Calculated properties

formula & space group & system & method & remark & result & expt. \\
\hline
MgIrP & P2$_1$/c, no. 14 & (010) facet, 7.7 Å film & HSE06 & doubtful: it includes the strain energy of another functional's geometry & γ$_{surf}$ 1.52 J/m^2 & - \\
Sr$_2$SbSnP & P-1, no. 2 & As$_{\mathrm{Sb}}$, 1 in 6 & HSE06 & - & computed maximum gap around the Fermi energy 0.857 eV; computed HOMO-LUMO energy gap ΔE$_{HL}$ 0.857 eV & - \\
mullite-type Bi$_2$Al$_4$O$_9$ & - & Ge$_{\mathrm{O}}$ (site 3 of 4), 1 in 18 & r²SCAN & - & cell length a 8.256 angstrom; unit-cell edge length b 8.077 angstrom; c-axis lattice parameter 5.792 angstrom; mean dopant–neighbour distance over the 3 closest atoms 2.553 angstrom; change in average atomic volume 7.726 % & - \\
NiPdSi & P-62m, no. 189 & - & r²SCAN & - & compression modulus 191 GPa & - \\
NaMg2InSe4 & I-42m & (100) surface, 9.4 Å film & HSE06 & - & computed band gap E$_g$ 2.15 eV & - \\
Fe$_3$Al$_2$Si & P6$_3$/mmc, no. 194 & (10-10) facet, 4.1 Å film & HSE06 & doubtful: it includes the strain energy of another functional's geometry & γ$_{surf}$ 1.58 J/m^2 & - \\
La$_2$Rh$_2$Au & Cmmm, no. 65 & (110) facet, 3.8 Å film & PBEsol & - & vacuum work function 2.86 eV & - \\
Nb$_3$Te$_4$ & P6$_3$/m, no. 176 & Cl$_{\mathrm{Te}}$ (6-fold site), 1 in 16 & HSE06 & doubtful & substitution energy 0.09 eV & - \\
Rb2TlFeO4 & I-4 & - & rSCAN & not the ground state & max. atomic spin moment m$_s$ 3.889 μB & - \\
ordered Mg$_{0.5}$Hg$_{0.5}$Se & P1, no. 1 & neutral V$_{\mathrm{Hg}}$ (site 1 of 2), 32-atom cell & evGW0@r2SCAN & - & computed maximum gap around the Fermi energy 1.681 eV; computed HOMO-LUMO energy gap ΔE$_{HL}$ 1.681 eV & - \\
CoIn$_2$ & Fddd, no. 70 & (010) facet, 9.4 Å film & HSE06 & - & computed band gap E$_g$ 0.00 eV & - \\
In2GaPAs2 & Pm & neutral P vacancy (next to 3 Ga and 1 In), 24-atom cell & r²SCAN & - & avg. 1NN radial relaxation around the defect (+ outward, − inward) -0.069 angstrom; largest displacement magnitude among host-lattice atoms 0.826 angstrom & - \\
Sc$_2$RhZn & Fm-3m, no. 225 & (110) facet, 6.9 Å film & r²SCAN & - & vacuum work function 3.66 eV & - \\
ordered Ga$_{0.5}$Al$_{0.5}$P$_{0.5}$As$_{0.5}$ & P3m1, no. 156 & (11-20) facet, 5.9 Å film & r²SCAN & - & electron affinity χ 4.53 eV & - \\
ordered In$_{0.2}$Al$_{0.8}$P$_{0.8}$As$_{0.2}$ & R3m, no. 160 & - & PBEsol & - & transverse wave speed c$_T$ in a polycrystalline solid 3.583 km/s; Debye temperature Θ$_D$ from the average sound velocity 425.1 K & - \\
ZrTiSn & I4/mmm, no. 139 & - & HSE06 & - & DOS within ~0.2 eV of E$_F$ 0.410 states/eV per atom; spin polarization near the Fermi level -16.01 % & - \\
Ni$_2$CuAl & Pmmm, no. 47 & (110) facet, 10.3 Å film & optPBE-vdW & - & vacuum work function 4.97 eV & - \\
La$_3$Sb$_2$S & P-3m1, no. 164 & - & BEEF-vdW & doubtful: it includes the strain energy of another functional's geometry & E$_f$ -1.55 eV atom⁻¹ & - \\
HfZrNbS$_6$ & - & sheet & HSE12s & - & DOS within ~0.4 eV of E$_F$ 0.391 states/eV per atom & - \\
ordered SnSe$_{1.5}$Te$_{0.5}$ & Pm, no. 6 & sheet, 1 layer & rVV10 & - & computed band gap E$_g$ 0.00 eV & - \\
Mn$_2$IrAl & F-43m, no. 216 & (110) facet, 6.2 Å film & HSE06 & - & DOS within ~0.2 eV of E$_F$ 0.431 states/eV per atom; spin polarization near the Fermi level -22.80 %; max. atomic spin moment m$_s$ 4.336 μB & - \\
ordered In$_{0.5}$Ga$_{0.5}$As$_{0.25}$Sb$_{0.75}$ & P3m1, no. 156 & (11-20) facet, 11.0 Å film & LDA & - & ionization potential (IP) 4.89 eV & - \\
Cd$_4$Zn$_2$SeS$_3$Te$_2$ & Cm, no. 8 & - & PBEsol & - & energy of mixing ΔE$_{mix}$ (reference states: Cd$_2$ZnS$_2$Te and Cd$_2$ZnSe$_2$Te, both in space group P3m1) 8.683 meV per atom & - \\
Y3PdAg2 & P4/mmm & Pt substituting for Pd, 1 in 4 & MACE-MPA-0 (machine-learned potential) & - & substitution energy -0.72 eV & - \\
Ti3MoCo2 & Cmmm & - & optPBE-vdW & - & net magnetization 0.07 μB per atom & - \\
RbCo3O6 & C2/m & (010) surface, 8.4 Å film & PBEsol & - & max. atomic spin moment m$_s$ 1.800 μB & - \\
Li$_6$UO$_6$ & R-3m, no. 166 & (10-11) facet, 15.5 Å film & r2SCAN+D4 & - & γ$_{surf}$ 0.59 J/m^2 & - \\
MgMoPt$_6$ & P4/mmm, no. 123 & neutral V$_{\mathrm{Pt}}$ (next to 4 Mo and 8 Pt), 32-atom cell & r²SCAN & - & avg. 1NN radial relaxation around the defect (+ outward, − inward) -0.072 angstrom; largest displacement magnitude among host-lattice atoms 0.099 angstrom & - \\
RuZn$_3$ & - & (100) film, about 7 Å thick, with Cd for the outermost Zn & HSE06 & - & net magnetization 0.20 μB per atom & - \\
scheelite-type LuVO4 & I41/a & (101) surface, 4.5 Å film & PBEsol & - & computed smallest valence-to-conduction band gap at the same k-point 3.573 eV & bulk LuVO4 (I41/amd): band gap = 3.79 eV (normal-incidence reflectance maximum) \\
Sr$_2$MgIr$_4$Ge$_3$ & P-4m2, no. 115 & neutral C$_{\mathrm{i}}$, 30-atom cell, from the pure elements & r²SCAN & - & E$_f$ 1.62 eV & - \\
Sr3MgAl8 & R3m & - & r²SCAN & - & cell length a 5.752 angstrom; c-axis lattice parameter 28.00 angstrom & - \\